DFT-r2SCAN predicts that SbSi31O64 (C2) has an E_f of -2.94 eV atom⁻¹.
DD-r²SCANH predicts that rhombohedral ErOF (remark: 4f levels left out) has a computed bandgap energy of 8.45 eV.
DFT-r2SCAN gives NbCuAl2 (#123) a total magnetic moment per atom of 0.00 μB/atom.
r²SCAN+U gives Ca8La8Mn7Fe8ScO48 (#1) a volume per atom of 11.4 Å³ per atom.
HSE06 with spin-orbit coupling where it matters, averaged at 300 K, over all directions predicts that Ga2SbP (#122) has an average effective mass of holes with the HSE06 hybrid functional of 0.38 m0.
r²SCAN+rVV10 predicts that Ba4Si2Te5Se3 (#1) has a total magnetic moment per atom of 0.00 μB/atom.
DFT-r2SCAN predicts that a Hf2NiAl3(10-11) slab (#166) has an E_surf of 1.94 J/m2.
DFT-HSE06 gives c-In2O3 a computed lowest direct bandgap of 2.65 eV and a computed fundamental gap including spin–orbit effects of 2.64 eV. When it is measured, the optical gap is 3.7 eV (roughly, the onset of strong absorption, above a weak onset, at an unstated temperature) and the band gap is 2.8 eV (cubic).
DFT (LDA) predicts that CuAl5 (#123) has a bulk elastic modulus of 98 GPa.
BEEF-vdW, on RPBE's structures gives a Sc4Sb3Te(010) slab (#65) a ΔE_ads of O* (DFT, BEEF-vdW) of -0.42 eV.
DFT-r2SCAN gives Ag7Cr8Hf8SnS32 (#42) a volume per atom of 20.7 Å³ per atom.
r²SCANh predicts that Ti8GeO3(CO3)15 (#1) has a total magnetic moment per atom of 0.00 μB/atom.
DFT-r2SCAN gives Sc3SbSe2 (#15) a ρ of 5.20 g/cm3, an E_hull (compound itself excluded from the hull) of 42 meV atom⁻¹, a cohesive energy of 4.85 eV atom⁻¹ and a density of states at the Fermi level of 0.52 per eV per atom.
the study of a defect in HSE06 (with r²SCAN's lattice and size correction) predicts that Cu in an interstitial position in Cd5ZnO6 (#12) has an ionisation energy of the defect's deepest level with respect to the nearer band edge (HSE06) of 0.26 eV.
r²SCAN+U gives Rb2Ti4O9 (C2/m) a shear modulus of 37 GPa and a Young's modulus of elasticity of 95 GPa.
DFT-r2SCAN gives BeZnSi2P4 (I-4) a formation energy E_f of the most favorable swap defect between two different elements of 0.00 eV.
DFT-HSE06 gives monoclinic Y2O3 (C2/m) a computed bandgap energy of 5.60 eV. Experiment gives Y2O3 (cubic, Ia-3) a band gap of 5.6 eV.
r²SCANh gives Ga16Sn7OsO32 (#8) a computed bandgap energy of 1.57 eV.
DFT-r2SCAN predicts that LaRhIn (#189) has a formation energy E_f of the most favorable swap defect between two different elements of 1.37 eV.
DFT-r2SCAN predicts that YPb2 (#139) has a max. atomic moment of 0.26 μ_B, a magnetisation μ0M of 0.08 T, a magnitude of the spin polarization at the Fermi level of 1 % and a min(E_non-FM) − EFM of 13 meV per magnetic atom.
an optimally tuned hybrid (PBE-based) gives Cu2SiS3 (#36) an optimally tuned αSR of 25.3 % and a spread of the Wannier function used for tuning of 3.52 Å².
r²SCAN+rVV10 predicts that RbBiTe2 (#166) has a ρ of 5.97 g/cm3, an E_hull (compound itself excluded from the hull) of -38 meV atom⁻¹ and a cohesive energy of 2.82 eV atom⁻¹.
DFT-r2SCAN predicts that the (111) surface of RhInSb (F-43m) has a non-dissociative H2O adsorption energy with the r2SCAN functional of -0.27 eV.
DFT-HSE06 gives YTa3O9 (#11) a computed lowest direct bandgap of 5.09 eV.